Task: estimate the DFT-PBE result for zinc-blende BP in F-43m.
Answer: theoretical band gap 1.2 eV
Experiment gives it a band gap of 2.1 eV (indirect).

Q: What does DFT-r2SCAN give for NbRe2 intermetallic in I4/mmm?
A: The resistivity from phonons at 300 K (in the basal plane) is 13.62 μΩ cm, the resistivity from phonons at 300 K (along c) is 18.04 μΩ cm, the electron-phonon coupling constant λ is 0.840 and the electrons' mean free path at 300 K is 4.712 nm.

Q: What does DFT-r2SCAN give for rock-salt YS in Fm-3m?
A: The resistivity at 300 K is 26 μΩ cm.

Task: estimate the DFT-r2SCAN result for TiP-type ZrAs in P63/mmc (at 8 GPa).
Answer: volume 19 Å³/atom
When ZrAs (P63/mmc) at ambient pressure is measured, the volume is 20.16 Å³/atom (diffraction).

Q: What does DFT-r2SCAN give for Ba in I4/mmm?
A: The electron-phonon coupling constant λ is 0.216 and the electrons' mean free path at 300 K is 14.02 nm.

Q: What does DFT-PBEsol give for Nb2SiAs in P63/mmc (remark: without LO-TO splitting)?
A: The highest zone-center phonon is 434 cm-1.

Q: What does HSE06@PBE give for RbS3Cl in R3m?
A: The theoretical band gap is 2.8 eV.

Task: estimate the EAM (force field) result for Pt2Al3 intermetallic in P-3m1.
Answer: volume 16 Å³/atom

Task: estimate the DFT-PBEsol result for chalcopyrite LiGaTe2.
Answer: hole mass (harmonic mean over directions) 0.332 m_e, shear modulus (Hill average) 12.40 GPa, Young's modulus (Hill average) 32.64 GPa, elastic constant C11 40.74 GPa and elastic constant C12 20.12 GPa

Task: estimate the DFT-HSE06 result for B3N2As in I-4m2 (under biaxial strain of +1.6% in the (001) plane, other dimensions fixed).
Answer: theoretical band gap 1.8 eV

Q: What does DFT-r2SCAN give for fcc Au?
A: The density of states within about 0.2 eV of the Fermi level is 0.270 states/eV per atom, the mean Fermi velocity is 14.26 10⁵ m/s, the shear modulus (Hill average) is 18.39 GPa, the Young's modulus (Hill average) is 53.07 GPa, the elastic constant C11 is 168.9 GPa and the elastic constant C12 is 147.2 GPa.
Experimentally, it has a shear modulus of 28 GPa (hard), a Young's modulus of 77 GPa (293 K), a C11 of 187 GPa (single crystal, 298 K) and a C12 of 157 GPa (fcc).

Task: estimate the DFT-PBEsol result for rock-salt RbCl in Fm-3m.
Answer: shear modulus (Hill average) 8.44 GPa, Young's modulus (Hill average) 21.67 GPa, elastic constant C11 39.37 GPa, elastic constant C12 5.39 GPa and elastic constant C44 5.07 GPa
In the lab, it shows a shear modulus of 7.5 GPa (cubic, polycrystal, 293 K), a Young's modulus of 21 GPa (cubic, polycrystal, 293 K), a C11 of 36.4 GPa (rocksalt), a C12 of 6.47 GPa and a C44 of 4.7 GPa (rock salt, single crystal).

Q: What does DFT-PBEsol give for B1 TaC (uniaxially strained by +1.2% along [001])?
A: The density is 14.53 g/cm³, the mean distance to the nearest neighbour is 2.215 Å, the shortest distance from Ta to its first shell of neighbours is 2.215 Å, the longest distance from Ta to its first shell of neighbours is 2.247 Å and the mean transverse strain is -0.208 %.
When unstrained TaC (fcc, Fm-3m) is measured, the density is 14.5 g/cm³.

Task: estimate the PW91 result for rock salt SrS (uniaxially strained by +0.5% along [001]).
Answer: hole mass (harmonic mean over directions) 0.523 m_e

Q: What does DFT-PBE give for ScCuS2 (scandium copper sulfide) in P3m1?
A: The formation energy is -1.4 eV/atom.

Q: What does SevenNet-l3i5 (machine-learned potential) give for Hf2MoNbN4 (hafnium molybdenum niobium nitride) in I-4m2?
A: The shear modulus (Hill average) is 68.77 GPa, the Young's modulus (Hill average) is 190.8 GPa, the elastic constant C11 is 467.6 GPa, the elastic constant C12 is 196.4 GPa, the elastic constant C13 is 164.6 GPa and the elastic constant C33 is 546.2 GPa.